Compound  Space group  Method  Compression modulus [GPa]  experimental value
tetragonal Sc$_{3}$C$_{4}$  P4/mnc, No. 128  r2SCAN meta-GGA  121  bulk modulus 144 GPa